Computed values

Crystal, Symmetry, System, Functional, Volume [Å^3/atom], expt.
Cd2SSe, P3m1, -, LDA, 25.7, -
BaAl2SnO6, "P4/mmm, no. 123", at 4 GPa, PET-OMAD-S (machine-learned potential), 10.5, -
Cu2InAlO4, "C2/m, no. 12", -, GGA-PBE, 12.3, -
Sn5S4Se, Immm, +2% biaxial strain in the (001) plane, TPSS, 25.8, -
Cu3Au-type VPt3, -, -0.5% biaxial strain in the (111) plane, GGA-PBE, 14.9, unstrained VPt3 (Pm-3m): volume 14.49 Å³/atom (diffraction)
LaNi2P2, "I4/mmm, no. 139", +1% uniaxial strain along [110], GGA-PBE, 15.6, unstrained LaNi2P2 (I4/mmm): volume 15.47 Å³/atom (diffraction)
Sr2BiNbO6, Amm2, -, r²SCAN, 23.0, -
ZnSnCTe, "I212121, no. 24", -, PET-OMat-S (machine-learned potential), 22.4, -
InBP2, P-6m2, -, rev-vdW-DF2, 23.1, -
InAlPAs, "Pm, no. 6", +1.5% uniaxial strain along [010], PET-OMAD-S+D3(BJ) (machine-learned potential), 23.5, -
Na2SnTeO6, "R-3, no. 148", -, GGA-PBEsol, 11.7, Na2SnTeO6 (P21/c): volume 11.35 Å³/atom (diffraction)
CZTSe (Cu2ZnSnSe4), "Pmm2, no. 25", -, r²SCAN, 23.2, Cu2ZnSnSe4 (I-42m): volume 22.93 Å³/atom (diffraction)
KGdCr2O6, "P4/mmm, no. 123", -, GGA-PBE, 11.1, -
PtAu, "P-6m2, no. 187", -, SevenNet-l3i5 (machine-learned potential), 16.9, -
In3AlAs4, Cm, +2% uniaxial strain along [100], PET-MAD-S 1.6+D3(BJ) (machine-learned potential), 26.8, -
LaTi2BiO6, "R32, no. 155", -, r²SCAN, 12.2, -
Zr10Al3Sn3, "P-62m, no. 189", -, SevenNet-0 (machine-learned potential), 22.2, -
Y4N3F3, "C2, no. 5", -, GGA-PBEsol, 15.4, -
SnPtS4, "C2/m, no. 12", at 1 GPa, optB88-vdW, 21.0, -
Cr2AsP7, Cc, -, GGA-PBE, 15.8, -
Mg5In2, "C2/m, no. 12", +2% biaxial strain in the (100) plane, GGA-PBEsol, 23.1, -
K4ZnAs2, R-3m, -, revPBE, 38.3, "volume 36.67 Å³/atom (293 K, diffraction)"
CoPtPd2Si4, "Pm, no. 6", -, GGA-PBE, 14.3, -
WGeSi, I4mm, +1% biaxial strain in the (001) plane, GGA-PBE, 14.8, -
RbLuAg8Sb4, "C2/m, no. 12", -, PET-OMAD-S (machine-learned potential), 22.0, -
AgCu3Ni2Sn2, "Amm2, no. 38", -, GGA-PBE, 14.8, -
Ta2S5, Pbam, -, GGA-PBE, 27.5, -
ZrWNbC3, "P3m1, no. 156", -, PET-OMAD-S (machine-learned potential), 11.2, -
alpha-sodium molybdate, -, +1% biaxial strain in the (001) plane, BLYP, 14.6, "unstrained Na2MoO4 (Fd-3m): volume 13.50 Å³/atom (298 K, diffraction)"
NiAuSn8, "C222, no. 21", +1.2% biaxial strain in the (100) plane, GGA-PBEsol, 23.9, -
GeSi2C2Sn, "Cm, no. 8", -0.75% biaxial strain in the (100) plane, GGA-PBEsol, 14.9, -
InSc5N6, "Cm, no. 8", -, GGA-PBEsol, 13.4, -